Computed values

| Compound | Symmetry | System | Theory | Remark | Result | observed |
|---|---|---|---|---|---|---|
| Ni2PdIn3 | Cmmm, No. 65 | +2% biaxial strain parallel to (001) | BLYP | - | N(E) within ~0.2 eV of EF 0.542 states/eV per atom | - |
| zinc oxide (ZnO) | P4/mmm, No. 123 | -2% biaxial strain parallel to (001) | LDA+U | - | volume per atom 12.9 Å3/atom | unstrained ZnO (P63mc): volume = 11.90 Å³/atom (298 K, diffraction) |
| 3R-tungsten disulfide | - | -3.6% biaxial strain parallel to (0001) | PET-OMAD-S+D3(BJ) (machine-learned potential) | - | energy relative to the unstrained structure 47.72 meV atom⁻¹; avg. in-plane stress (+ = tension) -13.59 GPa | - |
| VNbO4 | Cmmm | at 8 GPa | PBEsol | - | volume per atom 10.4 Å3/atom | - |
| MoReP2Cl2 | Cm, No. 8 | -3% biaxial strain parallel to (100) | PBE | - | N(E) within ~0.2 eV of EF 0.485 states/eV per atom | - |
| Al6P4AsSb | Cm, No. 8 | - | PBE+D4 | - | theoretical bandgap 0.70 eV | - |
| 3R-MoSSe | R3m | +1% uniaxial strain along [11-20] | PBE+D3(BJ) | - | theoretical smallest valence-to-conduction band gap at the same k-point 1.624 eV | - |
| bcc sodium | - | - | PBE+D4 | - | volume per atom 37.5 Å3/atom | volume = 37.98 Å³/atom (78 K, diffraction) |
| SnZnSSe | - | two-dimensional (2D) nanosheet | PBE | doubtful: it relaxed to a cell whose proportions differ from the given one's by over 8% | ionization energy 5.35 eV | - |
| In4Se3S | - | two-dimensional (2D) nanosheet | PBE | doubtful | electron affinity χ 4.48 eV | - |
| hexagonal sodium bismuthide | P63/mmc, No. 194 | - | PBEsol | - | volume per atom 30.7 Å3/atom | - |
| terbium arsenide (TbAs) | I4/mmm, No. 139 | at the lattice parameters of TbP | r2SCAN | doubtful | N(E) within ~0.4 eV of EF 0.304 states/eV per atom | - |
| Cu6FeGeS8 | F-43m, No. 216 | under an applied pressure of 20 GPa | LDA | - | magnetization M 0.00 μB per atom | - |
| R8 germanium | - | -0.75% biaxial strain parallel to (11-20) | Tersoff (force field) | doubtful: the reference from which the result counts may be unsound | energy relative to the unstrained structure 21.64 meV atom⁻¹ | - |
| monoclinic tungsten trioxide | P21/c, No. 14 | +1.6% biaxial strain parallel to (001) | PBEsol | - | volume per atom 14.0 Å3/atom | unstrained WO3 (P21/c): volume = 13.24 Å³/atom (diffraction) |
| Gd2AuSn4 | P-4m2 | +2.4% uniaxial strain along [100] | PBEsol | - | magnetization M 2.01 μB per atom | - |